Calculations on CaAl2C2 [#164] with r²SCAN yield a density of 3.021 g/cm³, a mean distance to the nearest neighbour of 2.182 Å, a lattice constant a of 3.461 Å, a lattice constant c of 6.256 Å and a mean distance from the Ca site to its 12 nearest neighbours of 2.868 Å.
Calculations on LiGaSb [#186] (using the LiGaGe cell parameters) with r²SCAN yield a density of states within about 0.2 eV of the Fermi level of 0.457 states/eV per atom.
As measured, unstrained KMgF3 (Pm-3m) has a density of 3.2 g/cm³. Calculations on perovskite KMgF3 (biaxial ε_∥ = +2.4%, (001) plane) with PBEsol yield a density of 3.036 g/cm³, a mean distance to the nearest neighbour of 2.174 Å, a shortest distance from Mg to its first shell of neighbours of 1.971 Å, a longest distance from Mg to its first shell of neighbours of 2.044 Å and a strain normal to the (001) plane of -1.256 %.
With LDA (VWN), we obtain for ZrWC [#156] a density of states within about 0.2 eV of the Fermi level of 0.592 states/eV per atom and a mean Fermi velocity of 2.132 10⁵ m/s.
With PBEsol, we obtain for Cu3Au-type ZrIr3 an elastic constant C44 of 220.5 GPa, a Poisson's ratio (Hill average) of 0.266, a longitudinal speed of sound in a polycrystal of 5.358 km/s, a transverse speed of sound in a polycrystal of 3.026 km/s and an elastic Debye temperature of 404.3 K.
Experimentally, unstrained ZnS (zincblende, F-43m) has a hole mass of 0.59 m_e (300 K). Calculations on zinc blende ZnS [#216] (biaxial ε_∥ = +1.6%, (001) plane) with LDA yield a hole mass (harmonic mean over directions) of 0.332 m_e, an energy relative to the unstrained cell of 2.943 meV/atom and a mean in-plane stress, positive in tension of 1.555 GPa.
With BLYP, we obtain for B2 CoAl [#221] (ε_[110] = +2.25%, uniaxial) (remark: doubtful) a mean Fermi velocity of 2.720 10⁵ m/s.
Calculations on Ti2NbCN2 [#139] with PET-MAD-S 1.6 (machine-learned potential) yield an elastic constant C44 of 125.6 GPa, a Poisson's ratio (Hill average) of 0.244, a longitudinal speed of sound in a polycrystal of 8.748 km/s, a transverse speed of sound in a polycrystal of 5.088 km/s and an elastic Debye temperature of 775.2 K.
In experiments on unstrained LaS (Fm-3m), the volume is 24.24 Å³/atom (diffraction). Calculations on rock-salt LaS [Fm-3m] (-2% biaxial strain in the (001) plane) with r²SCAN yield a volume of 25 Å³ per atom.
Measurements on Lu (P63/mmc) at ambient pressure find a band gap of 0 eV (a metal, no gap). Calculations on hexagonal close-packed Lu (1 GPa) with PBE yield a calculated band gap of 0.0 eV.
With PBEsol on HSE06 bands + spin-orbit coupling, we obtain for cubic BAs [#216] an electron mobility at 300 K (mean over directions) of 1343 cm²/(V s), an electron mobility at 300 K (along the stress) of 1343 cm²/(V s), an electron mobility at 300 K (across the stress, on average) of 1343 cm²/(V s), a hole mobility at 300 K (mean over directions) of 2149 cm²/(V s), a hole mobility at 300 K (along the stress) of 2149 cm²/(V s) and a hole mobility at 300 K (across the stress, on average) of 2149 cm²/(V s).
Calculations on ZnPt [#187] with PBEsol yield a density of states within about 0.2 eV of the Fermi level of 0.500 states/eV per atom, a mean Fermi velocity of 7.119 10⁵ m/s, a Drude plasma energy (mean over directions) of 7.729 eV, a Drude plasma energy (in the basal plane) of 7.081 eV, a Drude plasma energy (along c) of 8.883 eV and a resistivity times mean free path, ρλ (mean over directions) of 7.385 10⁻¹⁶ Ω m².
Measurements on SrO (Fm-3m) find a longitudinal speed of sound of 5.817 km/s (rock salt, single crystal, 298 K, Hill average from single-crystal constants, ultrasonic pulse), a transverse speed of sound of 3.435 km/s (rock salt, single crystal, 298 K, Hill average from single-crystal constants, ultrasonic pulse) and a Debye temperature of 438.1 K (rock salt, 298 K, from elastic constants, Hill average of single-crystal elastic constants, ultrasonic pulse). Calculations on rock salt SrO [#225] with PBE yield a longitudinal speed of sound in a polycrystal of 5.688 km/s, a transverse speed of sound in a polycrystal of 3.360 km/s and an elastic Debye temperature of 426.6 K.
Calculations on YAl2 [Fd-3m] with PBEsol yield a resistivity at 300 K of 36 μΩ cm.
As measured, ZrN (Fm-3m) has a band gap of 0 eV (NaCl type, a metal, no gap). With rev-vdW-DF2, we obtain for B1 ZrN a calculated band gap of 0.0 eV.
With PBEsol, we obtain for NbMo3 [#10] a density of 10.01 g/cm³, a mean distance to the nearest neighbour of 2.728 Å, a lattice constant a of 2.739 Å, a lattice constant b of 4.471 Å, a lattice constant c of 5.239 Å and a β of the conventional cell of 100.0 °.